First-principles data

O3W in P6mm; DFT-r2SCAN; mean atomic volume 14.3 Å3/atom [experiment: O3W (P21/c): volume 13.22 Å³/atom (diffraction)]
BiCe3Cl4O4 in Pmm2; r2SCAN+U; ΔEf -3.00 eV atom⁻¹
B4N4Ti5W3 in Pmm2; DFT-r2SCAN; ΔEf -1.24 eV atom⁻¹
NiP2 in Pnma; DFT-r2SCAN; mean atomic volume 14.9 Å3/atom [experiment: NiP2 (C2/c): volume 14.59 Å³/atom (diffraction)]